In the lab, ThSi2 (P6/mmm) shows a formation enthalpy of -174.1 kJ/mol (hexagonal, 298 K). At the RPBE level, ThSi2 (P6/mmm) shows an enthalpy of formation of -0.60 eV per atom.

At the r²SCANh level, iron oxychloride (Pmmn, no. 59) shows a shear modulus (isotropic average) of 21.0 GPa, a polycrystalline Young's modulus E of 51.7 GPa, a ν (polycrystalline) of 0.231, a C11 of 154 GPa, a C12 of 53.4 GPa and a C13 of 6.4 GPa.

In experiments on CaO11Ta4 (P6322), the static permittivity is 30 (in the basal plane, LCR meter). At the r²SCAN+rVV10 level, CaO₁₁Ta₄ (P6₃22, no. 182) shows a static dielectric constant κ of 35.8.

At the r²SCAN+rVV10 level, alpha-cesium antimony chloride (P321, no. 150) shows a cohesive energy E_coh of 3.13 eV per atom.